Simulation summary

r2SCAN+SOC run on Pt3Ge2Si2 in #2, Sb_Ge center, site fraction 1/10 (remark: doubtful: it includes the strain energy of another functional's geometry) finished: energy of substitution = 0.43 eV
DFT-HSE06 run on BaSrRhGe(11-20) slab in #160, 8.6 Å thick layer finished: calculated VBM–CBM gap = 0.00 eV
DFT-r2SCAN run on Pt8In in #139 finished: elastic stiffness c33 = 310.9 GPa, elastic stiffness c44 = 81.79 GPa, isotropic Poisson ratio (VRH) = 0.377, longitudinal sound velocity v_l (polycrystalline) = 4.129 km/s, transverse wave speed c_T in a polycrystalline solid = 1.835 km/s, Debye temperature from elastic constants = 246.4 K
BLYP run on Sc3HfAl8 in #8 finished: density of states within about 0.4 eV of the Fermi energy = 0.503 states/eV per atom
DFT-PBEsol run on TiTaO4(001) slab in #13, 10.0 Å thick layer (remark: doubtful) finished: γ_surf = 1.36 J/m^2
HSE06+D3(BJ) run on ZrSnS2Te2 in #6, nanosheet, layer number N = 1 finished: density of states within about 0.2 eV of the Fermi energy = 0.222 states/eV per atom
PET-OMat-S+D3(BJ) (machine-learned potential) run on RbNaMg2P2 in P4mm finished: formation energy = -0.62 eV per atom
BEEF-vdW run on TaTi2SnS8 in #10 finished: density of states within about 0.4 eV of the Fermi energy = 0.367 states/eV per atom
DFT-r2SCAN run on LiInSi2O6 in C2/c, (001) surface, 7.6 Å film (remark: doubtful: the cell's symmetry or starting geometry may have kept it from a lower structure) finished: γ_surf = 1.56 J/m^2
DFT-HSE06 run on ordered In1.5Ga0.5O3 in #148 finished: calculated largest energy gap near the Fermi level = 3.033 eV, calculated E_LUMO − E_HOMO = 3.033 eV
r2SCAN+D3(BJ) run on TiBr2I in Amm2, neutral I interstitial, 32-atom cell finished: maximum change in position of a host atom = 1.736 Å
HISS run on InSbS3 in C2/m, sheet, 1 layer finished: calculated VBM–CBM gap = 2.18 eV
HSE06+D3 run on SnSe2 in #166 finished: calculated minimum direct band gap = 1.459 eV [experimental value: SnSe2 (P-3m1): smallest direct gap = 1.62 eV (optical measurement)]
mBEEF run on Ni2CuAl in I4/mmm, (100) surface, 7.4 Å film finished: density of states within about 0.2 eV of the Fermi energy = 0.506 states/eV per atom
DFT-r2SCAN run on La3GeN in #127 finished: cell volume per atom = 25.4 A^3/atom
HISS+SOC run on Cu2Sb2S5, sheet finished: vacuum work function = 6.62 eV
BLYP run on Ag7Au2Cu6 in #146 finished: density of states within about 0.4 eV of the Fermi energy = 0.284 states/eV per atom
DFT-r2SCAN run on MoAl in Fd-3m, (110) surface, 6.5 Å film finished: density of states within about 0.2 eV of the Fermi energy = 0.656 states/eV per atom
r2SCAN+rVV10 run on BeTe in #216, Pd_Be center, site fraction 1/27 (remark: doubtful) finished: net spin magnetic moment per cell = 2 Bohr magnetons
DFT-PBEsol run on YCu6Ge2 in #123 finished: density of states within about 0.4 eV of the Fermi energy = 0.323 states/eV per atom
DFT-r2SCAN run on RuIn3(100) slab in #136, 10.5 Å thick layer finished: vacuum work function = 4.07 eV
DFT-PBEsol run on MnFeCo6Ni6 in P-6 finished: formation energy = -0.03 eV per atom
r2SCAN+rVV10 run on Al6PAs5 in #21, Te_As center (site 1 of 3), site fraction 1/10 finished: energy of substitution = 1.41 eV
DFT-HSE06 run on YSc2N3 in #63, Si_N center (next to 2 Sc and 3 Y), site fraction 1/18 finished: calculated largest energy gap near the Fermi level = 1.026 eV, calculated E_LUMO − E_HOMO = 1.026 eV, net spin magnetic moment per cell = 1 Bohr magnetons, highest spin moment of any atom = 0.359 Bohr magnetons
PET-MAD-S 1.6 (machine-learned potential) run on Ba2GeNAs in P21/m finished: K_0 = 44 GPa
PET-OMAD-S (machine-learned potential) run on CsLuTe2 in R-3m finished: elastic stiffness c44 = 19.92 GPa, isotropic Poisson ratio (VRH) = 0.284, longitudinal sound velocity v_l (polycrystalline) = 2.726 km/s, transverse wave speed c_T in a polycrystalline solid = 1.497 km/s, Debye temperature from elastic constants = 149.2 K
MACE-MPA-0 (machine-learned potential) run on MgLaPd2Zn in I-4m2, neutral Zn-on-Pd antisite, 25-atom cell, from the pure elements finished: defect formation energy = 1.02 eV
PET-OMat-S (machine-learned potential) run on ordered Hf0.5Zr0.5N in #187, Va_Hf^× center, 48-site supercell, all Δμ = 0 relative to the elemental phases finished: defect formation energy = 3.80 eV
DFT-r2SCAN run on Y2Rh2Zn in #71 finished: density of states within about 0.2 eV of the Fermi energy = 0.489 states/eV per atom
DFT-HSE06 run on low quartz (SiO2) finished: unit-cell edge length a = 4.980 Å, lattice constant c = 5.466 Å [experimental value: a = 4.914, c = 5.406 Å (diffraction)]
DFT-PBEsol run on IrCu8(100) slab in #139, 7.6 Å thick layer finished: vacuum work function = 4.57 eV
DFT (LDA) run on Y3C2 in R-3m, (11-20) surface, 9.0 Å film finished: vacuum work function = 2.92 eV